DFT results

Q: What does PBE+D3(BJ) give for ordered W₀.₂₅Mo₀.₇₅S₂ in P-6m2 (-1.5% uniaxial strain along [11-20])?
A: The hole effective mass (harmonic mean over directions) is 0.747 m0, the E_strain is 2.982 meV/atom and the uniaxial stress (+ tensile, − compressive) is -3.557 GPa.

Task: estimate the r2SCAN result for Al2 Ga1 Sb4 Ti1 in P-4m2.
Answer: mean atomic volume 30 Å3/atom

Task: estimate the PBEsol result for InBP2 in P-4m2.
Answer: K0 100 GPa

Q: What does MACE-MPA-0+D3(BJ) (machine-learned potential) give for Al2 Nb1 O8 Ta1 in Cm?
A: The formation energy is -3.0 eV per atom.

Task: estimate the PBEsol result for ordered Zr₀.₈Hf₀.₂N in R-3m.
Answer: DOS within ~0.2 eV of EF 0.316 states/eV per atom

Q: What does MS2 give for delta-WN in P-6m2?
A: The mean atomic volume is 10 Å3/atom.
As measured, it has a volume of 10.23 Å³/atom (diffraction).

Q: What does PBEsol give for Ni1 Pt1 in P-6m2?
A: The DOS within ~0.2 eV of EF is 1.721 states/eV per atom, the spin polarization near EF is -73.88 %, the highest spin magnetic moment among all atomic sites is 0.777 μ_B, the ħω_p (directional average) is 6.231 eV, the ħω_p,ab is 6.745 eV and the ħω_p,c is 5.049 eV.
When Ni0.5Pt0.5 (alloy, Fm-3m) is measured, the ordered moment is 0.28 μB (for Ni, magnetic diffuse neutron scattering).

Q: What does PBEsol give for O4 Ti1 V1 in P-42₁m (-1.5% biaxial strain in the (100) plane) (remark: doubtful)?
A: The E_strain is 4.317 meV/atom.

Task: estimate the rev-vdW-DF2 result for Ga1 I1 Sb1 in P-3m1 (on the lattice of GaBiI) (remark: doubtful).
Answer: DOS within ~0.2 eV of EF 0.344 states/eV per atom

Task: estimate the LAK result for La4 O9 Y2 in C2/m.
Answer: calculated band gap 4.4 eV

Task: estimate the rVV10 result for Al2 Ir1 Mn1 in P4/mmm (on the lattice of MnNiAl2).
Answer: DOS within ~0.2 eV of EF 0.508 states/eV per atom, mean carrier speed at the Fermi energy 4.577 10⁵ m/s, spin polarization near EF -65.34 % and highest spin magnetic moment among all atomic sites 1.434 μ_B

Q: What does PBEsol give for N3 Sc2 Y1 in I4/mmm (-0.8% biaxial strain in the (001) plane)?
A: The strain perpendicular to the (001) plane is 0.392 %.

Q: What does LDA give for Cr1 Mn1 O4 in Cmmm?
A: The DOS within ~0.2 eV of EF is 0.700 states/eV per atom, the spin polarization near EF is -15.67 % and the highest spin magnetic moment among all atomic sites is 2.742 μ_B.

Q: What does LDA give for a free-standing 2D crystal of Mo1 Nb2 S8 W1?
A: The workfunction is 6.2 eV.

Q: What does r2SCAN give for Ga1 Mn1 Pt2 in Fm-3m?
A: The total magnetic moment per atom is 1.1 μB/atom.

Task: estimate the LDA result for a free-standing 2D crystal of Bi3 Sb1 Te6 (+2% biaxial strain in its plane).
Answer: calculated lowest direct bandgap 1.083 eV

Task: estimate the r2SCAN result for Bi1 Na1 O6 Ti2 in R3.
Answer: formation energy -2.6 eV per atom

Task: estimate the LDA result for As1 Sb1 Se2 Te1 in R3m.
Answer: lowest zone-center optical phonon frequency (negative if imaginary) 59.33 1/cm

Q: What does PBE give for NdCrGe3 in P63/mmc?
A: The mean atomic volume is 19 Å3/atom.
In experiments on NdCrGe3 (P63/mmc), the volume is 18.50 Å³/atom (295 K, diffraction).

Q: What does PET-OMAD-S (machine-learned potential) give for C15 Be₂Ta (at 9 GPa)?
A: The mean atomic volume is 11 Å3/atom.

Task: estimate the PBE result for Ge2 Ni1 Pt1 in Pmc2₁ (+2% uniaxial strain along [001], other dimensions held).
Answer: average nearest-neighbour interatomic distance 2.439 Å, shortest Pt nearest-neighbour distance 2.478 Å and maximum distance from Pt to its first-shell neighbors 2.963 Å

Q: What does PBE give for CuAu-I ordered In₀.₅Ga₀.₅As (+1.5% biaxial strain in the (001) plane, other dimensions held)?
A: The E_strain is 4.094 meV/atom and the avg. in-plane stress (+ = tension) is 1.725 GPa.

Task: estimate the PET-OMat-S (machine-learned potential) result for WMoN2 in Pnnm.
Answer: arithmetic mean of the Voigt and Reuss shear moduli 222.7 GPa and Young's modulus E in the Hill approximation 551.2 GPa

Q: What does CHGNet 0.3.0 (machine-learned potential) give for Co2 Mo2 Ni1 in I4/mmm (+0.75% biaxial strain in the (110) plane)?
A: The E_strain is 0.610 meV/atom and the avg. in-plane stress (+ = tension) is 0.843 GPa.